First-principles data

Within DD-r²SCANH, ε-InSe [No. 187] is found to have a calculated smallest valence-to-conduction band gap at the same k-point of 1.493 eV. As measured, InSe (P-6m2) has a band gap of 1.31 eV (4 K, near-band-edge photoluminescence peak).

Sc₃InSe₃S₃ [No. 146] was studied in PBE0, where its calculated smallest valence-to-conduction band gap at the same k-point equals 3.233 eV.

NiS₂O₇ [No. 2] was studied in r²SCAN (remark: doubtful: it includes the strain energy of another functional's geometry), where its formation enthalpy equals -1.4 eV atom⁻¹.

URh₂Ga₂ [No. 69] was studied in MACE-MPA-0 (machine-learned potential), where its formation enthalpy equals -0.5 eV atom⁻¹.